Computed values

Q: What does r2SCAN meta-GGA give for GePN₃ in Cc, monoclinic (temperature: 300)?
A: The c-axis phonon thermal conductivity κph at room temperature (Boltzmann transport equation, r²SCAN meta-GGA) is 59.80 W m-1 K-1.

Q: What does r2SCAN meta-GGA give for the (001) CsBaBi surface in P4/nmm, tetragonal?
A: The surface energy γ is 0.2 J/m^2.

Task: estimate the an independent-particle absorption spectrum (r²SCAN+U, shifted to HSE06's gap) result for MnPdO4 in Fdd2 (gap: HSE06, wavelength: 193, thickness: 500).
Answer: calculated absorption onset relative to the band gap 0.32 eV, refractive index at a wavelength of 193 nm 1.86 and birefringence (λ = 193 nm) 0.036

Q: What does r2SCAN meta-GGA give for RhIrAl2 in Fm-3m?
A: The shear modulus μ is 113 GPa and the modulus of elasticity in tension is 293 GPa.

Task: estimate the r2SCAN meta-GGA result for K₃V₅O₁₄ in P1̄, triclinic.
Answer: E_form -2.5 eV per atom

Task: estimate the r²SCAN+U result for the (201) surface of BiFeO3 in P4mm.
Answer: surface energy γ 0.9 J/m^2

Q: What does HSE06 hybrid DFT give for Cs₂SrCdBiAs in Pbam, orthorhombic?
A: The calculated band gap is 0.6 eV.

Task: estimate the r²SCAN+rVV10 result for Co₂AlRh₃Se₂S₆ in R3̄m, rhombohedral.
Answer: shear modulus μ 48 GPa and modulus of elasticity in tension 124 GPa

Q: What does r2SCAN meta-GGA give for AgTe3 in R-3m?
A: The magnetic moment per atom is 0.0 μB/atom.

Q: What does HSE06 hybrid DFT give for SiAs₁₂O₂₀ in I4̄, tetragonal?
A: The volume per atom is 19 Å³/atom.

Q: What does isotropic Eliashberg theory in r²SCAN give for V₆CoGa in Pm3̄, cubic (spin-orbit: if heavy)?
A: The isotropic Eliashberg Tc (r2SCAN, SOC-corrected where applicable) is 20.6 K.

Q: What does r2SCAN meta-GGA give for SrB₂O₄ in Pbcn, orthorhombic?
A: The volume per atom is 12 Å³/atom.
In the lab, it shows a volume of 12.26 Å³/atom (293 K, diffraction).

Task: estimate the r²SCAN+rVV10 result for Er7Ga2Si6 in Immm.
Answer: majority-minus-minority spin polarisation of the current 0.00 %, root-mean-square Fermi speed ⟨v_F²⟩^(1/2) 4.07 10⁵ m/s, lowest intraband plasma frequency over all polarization directions 1.70 eV, ρ × λ 21.0 10⁻¹⁶ Ω m², minimum ρλ over the transport axes 9.4 10⁻¹⁶ Ω m² and product of bulk resistivity and mean free path along the least favourable axis 68.9 10⁻¹⁶ Ω m²

Q: What does r²SCAN+rVV10 give for the (211) Al₇Sb₉ surface in F4̄3m, cubic?
A: The surface energy γ is 0.7 J/m^2.

Task: estimate the r²SCANh result for SrMg3SnN4 in P42/m.
Answer: volume per atom 14 Å³/atom

Q: What does r2SCAN meta-GGA give for La2BiHfO4 in P4/mmm?
A: The ρ is 8.38 g/cm3, the decomposition energy (negative if stable) is 170 meV/atom, the cohesive energy per atom is 6.58 eV per atom and the electronic DOS g(EF) is 0.08 per eV per atom.

Q: What does r²SCANh, of the electrons alone, at long wavelengths give for AgHg₄Br₅ in Imm2, orthorhombic?
A: The Δn is 0.700 and the refractive index is 2.386.

Task: estimate the r²SCAN+rVV10 result for CsAg₃Hg₂SnAs₄Se₁₂ in P1, triclinic.
Answer: shear modulus μ 9 GPa and modulus of elasticity in tension 25 GPa

Q: What does r²SCAN+U give for VO in Cmcm, orthorhombic?
A: The E_form is -2.1 eV per atom.
When VO (Fm-3m) is measured, the formation enthalpy is -100 kcal/mol (298 K).

Q: What does r2SCAN meta-GGA give for Re₂IrB₆ in Cmcm, orthorhombic?
A: The E_form is -0.3 eV per atom.

Q: What does r²SCAN with the gap of HSE06, with independent particles give for Ba₂Fe₄OS₅ in Pmc2₁, orthorhombic (gap: HSE06)?
A: The thickness for OD 3 at 193 nm is 88 nm, the optical constant n of the film at a wavelength of 193 nm is 2.26 and the optical constant k of the film at 193 nm is 1.18.

Task: estimate the r²SCAN with the gap of HSE06, with independent particles result for AgCuGeSe₃ in Cc, monoclinic.
Answer: optical constant k of the film at 365 nm 1.21 and optical constant n of the film at a wavelength of 365 nm 2.90

Task: estimate the r²SCAN+rVV10 result for NaBiO2 in C2/c.
Answer: incompressibility 54 GPa

Q: What does r²SCAN+U give for AlVO₄ in C2/m, monoclinic?
A: The ρ is 3.70 g/cm3 and the decomposition energy (negative if stable) is 10 meV/atom.